DFT results

Formula; Symmetry; System; Theory; Remark; Result; measured
Nb3Sb; P42/mmc; Zr substituting for Nb (site 1 of 2), under -2.4% of biaxial strain in the (001) plane, 1 in 24; DFT-LDA; -; mean density of states in a window of roughly ±0.4 eV centred on EF 0.605 states/eV per atom; -
VTa2C3; P-3m1; (10-10) face, t_film = 5.4 Å; MACE-MPA-0 (machine-learned potential); -; specific surface energy 2.8 J/m2; -
AlIn2P2As; P3m1; -; DFT (PBE); -; atomic volume 25 Å³/atom; -
NiPtSi2; Pmn2_1; (1 0 0) face, t_film = 3.5 Å; PET-OMat-S (machine-learned potential); -; specific surface energy 1.4 J/m2; -
NbTaSc2O8; P1; -; DFT (PBE); -; atomic volume 11 Å³/atom; -
Ga3AsSb2; P3m1; -; DFT (PBE); -; "cell parameter a 4.292 angstrom; c-axis lattice parameter 10.51 angstrom"; -
BST 50/50; Imm2; neutral titanium vacancy defect, supercell size: 30 atoms; DFT (PBE); -; "mean outward NN displacement Δr around the defect 0.168 angstrom; max. displacement of host atoms 0.259 angstrom"; -
Au; Im-3m; (001) surface, 14.9 Å film; r2SCAN meta-GGA; -; mean density of states in a window of roughly ±0.2 eV centred on EF 0.268 states/eV per atom; -
Ga3Al2N5; R3m; neutral Al vacancy (site 2 of 2), 40-atom cell, from the pure elements; DFT-LDA; doubtful: it includes the strain energy of another functional's geometry; E_f 9.5 eV; -
HfSiO4; F-43m; (110) surface, 11.7 Å film; PBE0@PBE; -; electron affinity 3.9 eV; -
Ti2CN; P4/mmm; -; DFT (PBEsol); -; "mean density of states in a window of roughly ±0.2 eV centred on EF 0.309 states/eV per atom; average vF 6.075 10⁵ m/s"; -
Zn2Cd2S3Se; Pm; neutral native selenium interstitial, supercell size: 32 atoms; r2SCAN meta-GGA; -; max. displacement of host atoms 1.096 angstrom; -
CaAg; Cmcm; neutral Ag vacancy, 24-atom cell, Ca-rich; r2SCAN meta-GGA; -; E_f 0.2 eV; -
wurtzite carborundum; -; (10-10) face, slab thickness 13.3 Å, H-passivated; MACE-MPA-0+D3(BJ) (machine-learned potential); -; γ (relative to bulk and molecular H2) -0.073 J/m2; -
NiAs-type MgTe; P63/mmc; -; PBE+D4; -; atomic volume 26 Å³/atom; MgTe (P63mc): volume 32.42 Å³/atom (diffraction)
PtSn2S3Se3; -; two-dimensional (2D) nanosheet; HSE06@PBE; doubtful; ionization potential 6.2 eV; -
WSeTe; P63mc; sheet, 2 layers; HSE06@PBE; doubtful; ionization potential 5.4 eV; -
VSeTe; P-3m1; two-dimensional (2D) nanosheet, layer count 4; PBE+D3(BJ); -; energy of cleavage 0.6 J/m2; -
Si3Sn; P-4m2; Ga substituting for Si (next to 4 Si), under +1.6% of biaxial strain in the (001) plane, 1 in 24; DFT (PBE); -; "theoretical maximum bandgap in the neighbourhood of the Fermi energy 0.365 eV; theoretical E_LUMO − E_HOMO 0.000 eV"; -
rutile titanium(IV) oxide; -; (0 0 1) face, t_film = 4.4 Å; PBE+U; -; electron affinity 3.4 eV; TiO2 (rutile, P42/mnm): electron affinity 3.9 eV (approximate)
TiSnSSe3; Pm; sheet, 2 layers; r2SCAN+rVV10; doubtful; workfunction 6.0 eV; -
graphite (carbon); P6_3/mmc; neutral fluorine interstitial defect, supercell size: 48 atoms; vdW-DF-C09; doubtful: the moment doesn't fit the electron count, so bands are partly filled on this k-mesh; "net μ_spin per cell 0.556 μB; maximum spin magnetic moment on a single atom 0.058 μB"; -
Mn2FeCo; Immm; -; DFT (PBEsol); -; net magnetic moment μ 1.6 μB/atom; -
Ti2ZrN3; Immm; (0 1 0) face, t_film = 8.7 Å; DFT (PBEsol); -; mean density of states in a window of roughly ±0.2 eV centred on EF 0.482 states/eV per atom; -